Simulation summary

Within HSE06, the (001) facet of anatase hafnium(IV) oxide (film thickness 10.6 Å) is found to have a calculated minimum direct band gap of 5.233 eV. In experiments on bulk HfO2 (monoclinic, P21/c), the smallest direct gap is 5.61 eV (powder, 300 K, diffuse reflectance).

monoclinic Co<sub>4</sub>FeMn<sub>3</sub>P<sub>4</sub> [Pm, no. 6] was studied in PBEsol, where its density of electronic states g(E) within roughly 0.4 eV on either side of the Fermi level equals 0.601 states/eV per atom, its electron spin polarization in an energy window around E<sub>F</sub> equals -29.31 %, its largest atomic spin magnetic moment equals 2.558 μB and its ΔE<sub>mix</sub> vs. Pnma MnCoP and Pnma FeCoP equals 3.014 meV per atom.

Within PBEsol, the (0001) facet of alpha-gallium sesquioxide [R-3c, no. 167] (film thickness 9.0 Å) is found to have an IP of 6.97 eV.

trigonal CdMg<sub>5</sub>S<sub>6</sub> [P31m, no. 157] was studied in PBEsol+D3, where its ΔE<sub>mix</sub> vs. P63mc CdS and P63mc MgS equals 0.568 meV per atom.

Ta2VC3 [Immm] was studied in PET-OMat-S (machine-learned potential) (remark: without LO-TO splitting), where its top zone-centre optical mode equals 689 1/cm.

The (10-10) facet of hexagonal titanium(III) nitride (TiN) [P6<sub>3</sub>/mmc, no. 194] (film thickness 5.0 Å) was studied in r2SCAN (remark: doubtful: it includes the strain energy of another functional's geometry), where its surface energy σ equals 2.21 J/m2.

Within PBEsol, a neutral vacant O site (site 5 of 5) in monoclinic K<sub>2</sub>NbO<sub>6</sub>Ta [Pm, no. 6] (supercell of 30 atoms) (remark: doubtful) is found to have a M<sub>tot</sub> per cell of 0.166 μB and a largest atomic spin magnetic moment of 0.031 μB.

fluorite-type cobalt disilicide was studied in PBEsol, where its lattice constant a equals 5.327 Å, its calculated density equals 5.059 g/cm^3, its average nearest-neighbor distance ⟨d<sub>NN</sub>⟩ equals 2.306 Å and its shortest interatomic distance equals 2.306 Å. Experiment gives CoSi2 (Fm-3m) a = 5.364 Å (cubic) and a density of 4.9 g/cm³ (cubic, 298 K).

A sheet of Bi<sub>4</sub>S<sub>5</sub>Te was studied in HSE06, where its calculated band gap equals 1.60 eV.

chalcopyrite lithium gallium diselenide was studied in MACE-MPA-0 (machine-learned potential), where its lowest optical phonon frequency at Γ (imaginary shown as negative) equals 69.17 1/cm.

Within PBE+D3, a neutral Sb-on-I antisite (site 2 of 2) in orthorhombic I<sub>2</sub>SSb<sub>2</sub>Se [Pmn2<sub>1</sub>, no. 31] (supercell of 24 atoms) is found to have a calculated maximum gap around the Fermi energy of 0.751 eV and a calculated gap between the highest occupied and lowest unoccupied levels of 0.751 eV.

Ga6N5As [P3m1] was studied in PET-MAD-S 1.6 (machine-learned potential), where its shear modulus (VRH average) equals 75.19 GPa, its polycrystalline Young's modulus (Hill) equals 194.0 GPa, its elastic constant C<sub>11</sub> equals 249.8 GPa, its elastic constant C<sub>12</sub> equals 112.7 GPa, its elastic constant C<sub>13</sub> equals 88.76 GPa and its elastic constant C<sub>33</sub> equals 306.1 GPa.

Within PBEsol, the (010) facet of orthorhombic dicalcium stannate (Ca<sub>2</sub>SnO<sub>4</sub>) [Pbam, no. 55] (film thickness 9.7 Å) is found to have a surface energy σ of 1.30 J/m2.

Within LDA, a neutral vacant Se site (next to 3 Mo) in trigonal MoSe<sub>2</sub>TaTe<sub>2</sub> [P3m1, no. 156] (24-atom simulation cell, with respect to the elemental phases) (remark: doubtful: it includes the strain energy of another functional's geometry) is found to have a formation enthalpy of 3.60 eV.

The (010) facet of orthorhombic plumbous fluoride (film thickness 7.7 Å) was studied in revTPSS, where its IP equals 6.52 eV.

A sheet of monoclinic zirconium triselenide (ZrSe<sub>3</sub>) [P2<sub>1</sub>/m, no. 11] (1 ML) was studied in r2SCAN+D3(BJ), where its heat of formation equals -1.19 eV per atom.

Within PBE, the (010) facet of orthorhombic GeNi<sub>2</sub>Si [Pmc2<sub>1</sub>, no. 26] (film thickness 17.2 Å) is found to have a density of electronic states g(E) within roughly 0.2 eV on either side of the Fermi level of 0.441 states/eV per atom.

Within HSE06, P substituting for C in 3C-SiC [F-43m] (6.25% P) (remark: doubtful) is found to have a M<sub>tot</sub> per cell of 0.250 μB and a largest atomic spin magnetic moment of 0.005 μB.

A 2D sheet of Bi2 S1 Se1 Te1 [#160] (thickness 1 layer) was studied in PBE+D3(BJ), where its average nearest-neighbor distance ⟨d<sub>NN</sub>⟩ equals 2.938 Å, its thickness between the outermost atoms equals 6.966 Å and its lattice constant a equals 4.144 Å.

The (001) facet of diamond-cubic germanium (d<sub>slab</sub> = 7.1 Å, hydrogen termination) was studied in revPBE+D3(BJ), where its IP equals 4.85 eV.

Within PBEsol, BaSr3Al2Nb2O12 [I4mm] (remark: doubtful) is found to have an electron effective mass of 0.40 m₀.

A neutral Ta vacancy in Ta4N5 [I4/m] (36-atom cell, Ta-rich) was studied in r2SCAN, where its formation enthalpy equals 2.08 eV.

The (110) facet of cubic boron monoarsenide [F-43m, no. 216] (film thickness 15.3 Å) was studied in LDA, where its IP equals 5.24 eV.

Within r2SCAN+D3(BJ), Zn-site In in rhombohedral SnTe<sub>2</sub>Zn [R3m, no. 160] (sublattice concentration 1/7) is found to have a lattice constant a of 4.276 Å, a length of lattice vector c of 25.30 Å, a ⟨d<sub>NN</sub>⟩ (dopant site, 4-fold coordination) of 2.800 Å and a relative change in mean atomic volume of 1.411 %.